{"formula": "AlMoO3", "sg": "P-31m", "xc": "HSE06", "theoretical band gap [eV]": 2.56}
{"formula": "Ba3HfNb4O15", "sg": "P4bm, tetragonal", "xc": "HSE06", "theoretical band gap [eV]": 3.68}
{"formula": "CaMg2AsP", "sg": "P3m1, trigonal", "xc": "DD-RSH-CAM with spin-orbit coupling", "theoretical band gap [eV]": 2.20}
{"formula": "KNa9In2O8", "sg": "Pnma, orthorhombic", "xc": "r²SCAN", "theoretical band gap [eV]": 2.34}
{"formula": "KSc3Te4", "sg": "R-3m", "xc": "r²SCAN", "theoretical band gap [eV]": 0.00}
{"formula": "Ca12Se3F20", "sg": "C2/m, monoclinic", "xc": "r²SCAN", "theoretical band gap [eV]": 1.00}
{"formula": "Y2HfC2", "sg": "P-3m1", "xc": "r2SCAN+D4", "theoretical band gap [eV]": 0.00}
{"formula": "GeSiO4", "sg": "C222_1, orthorhombic", "xc": "r²SCAN", "theoretical band gap [eV]": 5.20}
{"formula": "BaSnO3", "sg": "P63/mmc", "xc": "HSE06", "theoretical band gap [eV]": 3.66, "lab value": "BaSnO3 (Pm-3m): band gap 3.15 eV (powder, diffuse reflectance)"}
{"formula": "PbSnO3 (lead metastannate)", "sg": "R3c, rhombohedral", "xc": "HSE06", "theoretical band gap [eV]": 2.91, "lab value": "PbSnO3 (Fd-3m): band gap 2.8 eV (powder, UV-vis diffuse reflectance)"}
{"formula": "2H-MoS2", "sg": "P63/mmc", "xc": "G0W0 with spin-orbit coupling", "theoretical band gap [eV]": 1.41}
{"formula": "Bi2MgTiO6 (bismuth magnesium titanate)", "sg": "P2_1/c, monoclinic", "xc": "an optimally tuned hybrid with spin-orbit coupling", "theoretical band gap [eV]": 3.08}
{"formula": "wurtzite MgO", "sg": "P63mc", "xc": "HSE06", "theoretical band gap [eV]": 5.15, "lab value": "MgO (Fm-3m): band gap 7.7 eV (direct, optical)"}
{"formula": "As2S3 (arsenious sulfide)", "sg": "P-3m1, trigonal", "xc": "HSE06", "theoretical band gap [eV]": 1.35, "lab value": "As2S3 (phase not stated): band gap 2.5 eV (single crystal, indirect, optical absorption)"}
{"formula": "MoBO3", "sg": "P-6m2, hexagonal", "case": "spin-restricted", "xc": "HSE06", "theoretical band gap [eV]": 0.95}
{"formula": "Cs4In4O7", "sg": "C2, monoclinic", "xc": "HSE06", "theoretical band gap [eV]": 2.73}
{"formula": "tetragonal SrTiO3", "sg": "I4/mcm", "xc": "HSE06", "theoretical band gap [eV]": 3.39, "lab value": "band gap 3.26 eV (perovskite, single crystal, 3 K, optical absorption)"}
{"formula": "B1 terbium monotelluride", "xc": "r2SCAN+rVV10", "remark": "4f levels left out", "theoretical band gap [eV]": 0.00}
{"formula": "CdZnAsP", "sg": "P212121", "xc": "HSE06", "theoretical band gap [eV]": 0.95}
{"formula": "Ba3Si4H2", "sg": "C2/c, monoclinic", "xc": "HSE06", "theoretical band gap [eV]": 1.27}
{"formula": "MgBeSe2", "sg": "I-42d, tetragonal", "xc": "HSE06", "theoretical band gap [eV]": 3.65}
{"formula": "Tl3VO4 (thallium(I) orthovanadate)", "sg": "P6_3, hexagonal", "xc": "HSE06", "theoretical band gap [eV]": 3.28}
{"formula": "Ag2MgSnTe4", "sg": "I-4", "xc": "HSE06", "theoretical band gap [eV]": 1.06}
{"formula": "Ca2IrNbO6", "sg": "P2_1/c, monoclinic", "xc": "r²SCAN", "theoretical band gap [eV]": 1.43}